| crystal | space group | case | method | remark | result | experiment |
|---|---|---|---|---|---|---|
| Sc₈AsP₃Se₄ | R-3m, #166 | - | HSE06 | - | calculated electronic band gap 0.00 eV | - |
| Ag4SiSe4 | Cm | - | r2SCAN | - | formation energy per atom -0.22 eV per atom | - |
| PtZn | Pmmn | - | HSE12s | - | atomic volume 14.6 Å³/atom | PtZn (P4/mmm): volume 14.40 Å³/atom (diffraction) |
| MgZn₃C₄N₈ | C2, #5 | - | PET-OMat-S (machine-learned potential) | - | bulk elastic modulus 67 GPa | - |
| B4CuLi6O10 | P1, triclinic | neutral Cu antisite on the B site (site 2 of 4), 42 atoms per supercell, pure elements as reference | BEEF-vdW | doubtful: it includes the strain energy of another functional's geometry | E_f 6.55 eV | - |
| BaSrPtO₃(1 0 0) | C2/m, #12 | 19.4 Å thick layer | HSE06 | - | calculated electronic band gap 2.06 eV | - |
| Co₄Fe₄Pd₃PtNi₄ | C2/m, #12 | - | EAM (force field) | - | polycrystalline shear wave velocity 2.281 km s⁻¹; Debye temperature derived from elastic moduli 332.2 K | - |
| Ti₄Cr₂C₃N₃ | P3m1, #156 | Cl_C (site 3 of 3), substitution level 1/12 | HSE06 | - | net spin magnetization integrated over the cell 15.49 μB; maximum local spin moment 2.561 μB | - |
| Li3NbO4 | Pmn21 | - | r2SCAN | doubtful | directionally averaged hole effective mass (harmonic mean) 3.663 mₑ | - |
| diaboleite (H₄Pb₂CuO₄Cl₂) | - | - | WC | doubtful | calculated largest energy gap near the Fermi level 1.198 eV | - |
| MgSn₂ZnO₄ | Pm, #6 | neutral V_O (site 1 of 4), supercell size: 32 atoms | r2SCAN+D3(BJ) | - | mean radial shift ⟨Δr⟩ of the defect's first neighbours (negative if inward) -0.037 angstrom; largest displacement of a host atom 0.200 angstrom | - |
| Co₂Pt₃Cu(1 0 1) | P4/mmm, #123 | 5.2 Å thick layer | r2SCAN | - | net magnetic moment μ 0.88 μB/atom | - |